CdPb3S4 (space group Pmmm, no. 47), +2% biaxial strain in (001), no Poisson relaxation / DFT-PBE / calculated smallest direct gap 0.390 eV
wurtzite BrLi (space group P6_3mc, no. 186) / HSE06@PBE / calculated smallest direct gap 6.071 eV [expt.: BrLi (Fm-3m): band gap = 7.9 eV]
AlN3Sc2 (space group I4/mmm, no. 139), +1.2% isotropic strain within the (110) plane / WC / calculated smallest direct gap 0.382 eV
Ga3AsSb2 (space group I-4m2), +2.4% uniaxial strain along [001] / PBEsol0 / calculated smallest direct gap 1.190 eV
HfPtSe4 (space group P2/m) / PBE+rVV10L (remark: doubtful: the gap is so narrow that the bands may be crossed or inverted) / calculated smallest direct gap 0.548 eV
cubic Br3CsPb (space group Pm-3m, no. 221), P = 0.5 GPa / DFT-PBEsol / calculated smallest direct gap 1.605 eV
CsF4Y (space group R-3m, no. 166) / HSE06@PBE / calculated smallest direct gap 9.320 eV
rock salt OZn (space group Fm-3m, no. 225), uniaxial [110] strain of +2%, laterally clamped / PBEsol+D3 / calculated smallest direct gap 2.432 eV [expt.: unstrained OZn (wurtzite, P63mc): band gap = 3.2 eV]
HfO8TiZr2 (space group I-42m, no. 121), +0.75% isotropic strain within the (001) plane / B3LYP / calculated smallest direct gap 5.488 eV
MgS2Sn (space group P-6m2, no. 187) / B3LYP / calculated smallest direct gap 0.909 eV
19H-CSi, +2.4% isotropic strain within the (0001) plane / GFN1-xTB (tight binding) / calculated smallest direct gap 3.042 eV [expt.: unstrained CSi (cubic, F-43m): smallest direct gap = 6.0 eV (300 K)]
SeTeW, freestanding sheet / PW91 / calculated smallest direct gap 1.349 eV
O6PbSnSrZr (space group P4/mmm, no. 123) / vdW-DF-C09 / calculated smallest direct gap 1.927 eV
Br2FNa (space group P4/mmm, no. 123) / PBEsol0 / calculated smallest direct gap 2.528 eV
GeO4Zr (space group P-4m2, no. 115) / GW (G0W0@PBE) / calculated smallest direct gap 2.047 eV
Cd2SeTe (space group P3m1), +3% biaxial strain in the (0001) plane, other dimensions held / PW91 / calculated smallest direct gap 0.227 eV
Mg3Ga2O5Cl2 (space group I4/mmm) / DFT (LDA) / calculated smallest direct gap 2.251 eV
β-tridymite O2Si (space group P6_3/mmc, no. 194) / DFT-r2SCAN / calculated smallest direct gap 6.056 eV [expt.: O2Si (P42/mnm): optical gap = 8.75 eV (single crystal, 290 K, optical absorption threshold)]
O5SbTa (space group I4mm, no. 107), P = 4 GPa / HSE06@PBE / calculated smallest direct gap 3.983 eV
β-Ge3N4 (space group P63/m), +1.2% biaxial strain in the (0001) plane / HSE06@PBE / calculated smallest direct gap 3.140 eV
InNPSb (space group P3m1, no. 156), +2% isotropic strain within the (0001) plane / PBE+D3(BJ) (remark: doubtful: the gap is so narrow that the bands may be crossed or inverted) / calculated smallest direct gap 0.306 eV
tetragonal F2Zn / DFT-HSE06 / calculated smallest direct gap 5.957 eV [expt.: band gap = 7.0 eV]
Si2CO6 (space group C2) / PBE+D3 / calculated smallest direct gap 6.665 eV
HfO4Zr (space group Cmmm, no. 65), uniaxial [001] strain of +1.6%, laterally clamped / HSE06@PBE / calculated smallest direct gap 5.620 eV
Al3AsPSb (space group P3m1, no. 156) / HSE06@PBE / calculated smallest direct gap 1.347 eV
B1 NSc / r2SCAN+rVV10 / calculated smallest direct gap 1.227 eV [expt.: smallest direct gap = 2.1 eV (rock-salt)]
O3PbRb2 (space group Cmc2_1, no. 36), at the lattice parameters of Cs2PbO3 / HSE06@PBE / calculated smallest direct gap 2.402 eV
Bi2Se5Sn2 (space group Cm, no. 8) / DFT-HSE06 (remark: doubtful: the gap is so narrow that the bands may be crossed or inverted) / calculated smallest direct gap 0.246 eV
Al2GaInP4 (space group Pm, no. 6), strained +6.75% in shear between [001] and [100] / GW (G0W0@PBEsol) / calculated smallest direct gap 2.122 eV
GeSi (space group Cm, no. 8) / DFT-PBEsol / calculated smallest direct gap 0.453 eV
Ga3AlN4 (space group Pm) / DFT-PBEsol / calculated smallest direct gap 2.368 eV [expt.: Ga3AlN4 (alloy, P63mc): band gap = 3.95 eV (film, 106 nm, 300 K, spectroscopic ellipsometry)]
HfN8Si5 (space group Pm, no. 6), at the lattice parameters of GeSi5N8 / GFN1-xTB (tight binding) / calculated smallest direct gap 1.891 eV